Calculated properties

We ran DFT (PBEsol) on ordered GeS₀.₂₅Se₀.₅Te₀.₂₅ (space group #99) and found that its V/N is 22.4 Å³ per atom.
When Bi₆O₁₂Ru (space group #148) is calculated with CHGNet 0.3.0 (machine-learned potential), the V/N is 15.6 Å³ per atom.
We ran DFT (PBEsol) on Pb4Sn3S6Se (space group Cm) (+2% uniaxial strain along [010]) and found that its V/N is 25.3 Å³ per atom.
When ordered MgSi₀.₂₅Ge₀.₇₅P₀.₅As₁.₅ (space group #1) (-0.75% [001] uniaxial strain) is calculated with DFT (r2SCAN), the V/N is 23.6 Å³ per atom.
When MoN₂Ta (space group #25) is calculated with DFT (PBEsol), the V/N is 10.3 Å³ per atom.
We ran MACE-MPA-0 (machine-learned potential) on B₁₃P₂ (space group #166) and found that its V/N is 8.9 Å³ per atom.
We ran DFT (r2SCAN) on TiMoNiAl5 (space group Pmm2) and found that its V/N is 14.5 Å³ per atom.
When AgSe (space group #87) (+1.2% [001] uniaxial strain) is calculated with PET-OMAD-S (machine-learned potential), the V/N is 23.5 Å³ per atom.
We ran SevenNet-l3i5 (machine-learned potential) on Be₄NaP₃ (space group #166) and found that its V/N is 14.5 Å³ per atom.
We ran MEAM (force field) on CoTi (space group #221) and found that its V/N is 12.5 Å³ per atom.
We ran HISS on Co₄Nb₅W (space group #123) and found that its V/N is 14.4 Å³ per atom.
When ordered Hf₀.₇₅Ti₀.₂₅O₂ (space group #121) is calculated with DFT (r2SCAN), the V/N is 10.9 Å³ per atom.
We ran PET-OMat-S (machine-learned potential) on Au₄Pb (space group #139) and found that its V/N is 25.2 Å³ per atom.
When Hf₂NbSe₃Te₃ (space group #156) (biaxial ε_∥ = +1%, (0001) plane) is calculated with rev-vdW-DF2, the V/N is 26.4 Å³ per atom.
When In₂O₆PbSn (space group #148) (under 6 GPa) is calculated with DFT (r2SCAN), the V/N is 15.0 Å³ per atom.
We ran r²SCAN+rVV10 on CrGaInO₆Sc (space group #146) and found that its V/N is 10.8 Å³ per atom.
We ran HSEsol on LaZr (space group Pm-3m) and found that its V/N is 27.7 Å³ per atom.
When platinum dibismuthide (space group #12) is calculated with DFT (r2SCAN), the V/N is 26.2 Å³ per atom. Experiment gives PtBi2 (Pa-3) a volume of 25.09 Å³/atom (diffraction).
When Br₆GaY (space group #225) is calculated with revPBE0, the V/N is 38.2 Å³ per atom.
When silver indium telluride (space group #38) is calculated with SevenNet-l3i5 (machine-learned potential), the V/N is 35.2 Å³ per atom. As measured, AgInTe2 (I-42d) has a volume of 33.02 Å³/atom (diffraction).
When ordered Sc₀.₂Al₀.₄Ga₀.₄N (space group #119) (biaxial ε_∥ = -0.5%, (001) plane) is calculated with DFT (r2SCAN), the V/N is 11.5 Å³ per atom.
When SnGeBi4Te8 (space group Cm) (-1.5% uniaxial strain along [010]) is calculated with r²SCAN+D3(BJ), the V/N is 33.3 Å³ per atom.
When Ag₅Mg (space group #189) is calculated with DFT (PBEsol), the V/N is 16.8 Å³ per atom.
We ran CHGNet 0.3.0 (machine-learned potential) on N₆Zn (space group #5) and found that its V/N is 15.4 Å³ per atom.